Simulation summary

Calculations on Ga2Al3InN6 in P1 with DFT (PBEsol) yield a volume per atom of 11.5 Å³/atom.

With r2SCAN meta-GGA, we obtain for Al5P4Sb in R3m (+1.5% uniaxial strain along [0001]) a volume per atom of 22.3 Å³/atom.

Calculations on ScAgCu2F8 in I-4, #82 (+1.2% biaxial strain in the (001) plane) with DFT (PBEsol) yield a volume per atom of 12.2 Å³/atom.

Calculations on CaPdSn in P21/c, #14 with r2SCAN meta-GGA yield a volume per atom of 24.4 Å³/atom.

With rVV10, we obtain for CTe2 in P42/mnm, #136 (at 2 GPa) (remark: doubtful: it relaxed to a cell whose proportions differ from the given one's by over 8%) a volume per atom of 30.3 Å³/atom.

With BEEF-vdW, we obtain for Bi3Sb2Se2 in C2/m a volume per atom of 33.9 Å³/atom.

Measurements on unstrained AlNi (Pm-3m) find a volume of 11.96 Å³/atom (diffraction). Calculations on AlNi in C2/m, #12 (+1.5% biaxial strain in the (001) plane) with MEAM (force field) (remark: doubtful: it relaxed to a cell whose proportions differ from the given one's by over 8%) yield a volume per atom of 13.3 Å³/atom.

Calculations on Cd2Pb3O8 in C2/m, #12 with DFT (PBEsol) yield a volume per atom of 15.1 Å³/atom.

With MACE-MPA-0 (machine-learned potential), we obtain for BaAu3Cu2 in P6/mmm, #191 a volume per atom of 20.7 Å³/atom.

With optPBE-vdW, we obtain for W3Mo4 in I4/mmm, #139 a volume per atom of 16.1 Å³/atom.

With r2SCAN meta-GGA, we obtain for TeS in P1 (at 1.5 GPa) (remark: doubtful: it relaxed to a cell whose proportions differ from the given one's by over 8%) a volume per atom of 27.8 Å³/atom.

With MS-B86bl, we obtain for NaCaIrH6 in P4/nmm, #129 a volume per atom of 11.1 Å³/atom.